AM05 gives Mg3Al [Pm-3m] an atomic volume of 20.8 Å^3/atom. GGA-PBE gives CaZn₂ [P6/mmm] ((0001)-plane biaxial strain: -1%) a calculated band gap of 0.00 eV. HSE predicts that 1T-HfS₂ ((0001)-plane biaxial strain: +1%, cell clamped out of plane) has a calculated Eg^dir of 2.695 eV. PET-OMat-S (machine-learned potential) predicts that Co₆ZrSiGe₅ [P6mm] has a lowest zone-centre optic mode frequency (negative when imaginary) of -110.5 cm⁻¹. GGA-PBE gives Mn₂PdZn [P4/mmm] (remark: not the ground state) a DOS near EF (about ±0.2 eV) of 0.600 states/eV per atom, an avg. Fermi velocity vF of 4.658 10⁵ m/s, a spin polarisation in the vicinity of the Fermi level of -37.12 % and a largest atomic spin magnetic moment of 3.580 μ_B. HSE predicts that CrMnP₂S₆ [C2] ((001)-plane biaxial strain: +1.5%) has a magnetic moment of 0.90 μB/atom. SevenNet-0 (machine-learned potential) predicts that PbSiGe₂ [R3m] (remark: doubtful: it relaxed to a cell whose proportions differ from the given one's by over 8%) has an isotropic shear modulus μ (Hill approximation) of 8.82 GPa, a Hill-averaged Young's modulus of 24.70 GPa, a second-order elastic constant C11 of 49.93 GPa, a second-order elastic constant C12 of 31.28 GPa, a second-order elastic constant C13 of 37.58 GPa and a second-order elastic constant C33 of 62.51 GPa. GGA-PBEsol gives BaCaNI [Pmm2] an atomic volume of 32.5 Å^3/atom. r²SCAN0 predicts that TiO₂ [P3₂21] (same cell size and shape as SnO₂) has a calculated band gap of 6.31 eV. In experiments on TiO2 (TiO2(B)), the band gap is 3.0 eV (n-type). GGA-PBE gives ScNbNi2 [Pm] an atomic volume of 15.4 Å^3/atom. r²SCAN predicts that InB₂N₂P [Imm2] has a DOS near EF (about ±0.2 eV) of 0.080 states/eV per atom. SevenNet-0 (machine-learned potential) gives YIr2Si2 [I4/mmm] (at 3 GPa) a lowest zone-centre optic mode frequency (negative when imaginary) of 98.78 cm⁻¹. SCAN gives In₄P₂AsSb [Pmm2] (remark: doubtful: it includes the strain energy of another functional's geometry) an E_f of -0.25 eV/atom. GGA-PBEsol predicts that YSc₂InN₄ [Pmmm] ((100)-plane biaxial strain: +3%) (remark: doubtful) has a strain energy of 26.53 meV/atom. GGA-PBEsol predicts that FePtPd₆ [Cmcm] has a DOS near EF (about ±0.4 eV) of 1.171 states/eV per atom, a spin polarisation in the vicinity of the Fermi level of -25.29 % and a largest atomic spin magnetic moment of 3.288 μ_B. HSE06@PBE gives Bi₂WO₆ [Aea2] (uniaxially strained by +0.8% along [001]) a calculated Eg^dir of 3.445 eV. AM05 predicts that PtNiGeSi [Pm] ((001)-plane biaxial strain: +2.4%) has a DOS near EF (about ±0.2 eV) of 0.337 states/eV per atom. HSE predicts that MnZnOTe [P3m1] ((0001)-plane biaxial strain: +2%) has a magnetic moment of 1.25 μB/atom. PET-OMat-S (machine-learned potential) gives Sn₃Ge₈C [Pm] a bulk modulus of 54 GPa. GGA-PBE gives SrHfO3 [Cmcm] (+1% uniaxial strain along [100]) a strain energy of 1.057 meV/atom and an axial stress under uniaxial loading (tensile positive) of 2.543 GPa. PET-OMat-S (machine-learned potential) gives HfO₂ [P4₂/nmc] (uniaxially strained by -1% along [001]) an atomic volume of 11.2 Å^3/atom. In experiments on unstrained HfO2 (P21/c), the volume is 11.53 Å³/atom (diffraction). SevenNet-0 (machine-learned potential) predicts that Mg₂Cd₂Zn₃O₇ [R3m] ((0001)-plane biaxial strain: +2.4%) has a strain energy of 8.547 meV/atom and a direction-averaged in-plane stress σip (positive for tension) of 4.104 GPa. GGA-PBEsol gives Mg₃ZnSn₂O₈ [R3̄m] (uniaxially strained by +1.6% along [0001], zero transverse strain) a conduction-band effective mass of 0.23 m₀. RPBE gives PdTe2 [P-3m1] (+2.4% biaxial strain in the (0001) plane) a DOS near EF (about ±0.2 eV) of 0.499 states/eV per atom, an avg. Fermi velocity vF of 5.984 10⁵ m/s, a strain energy of 9.485 meV/atom and a direction-averaged in-plane stress σip (positive for tension) of 2.369 GPa.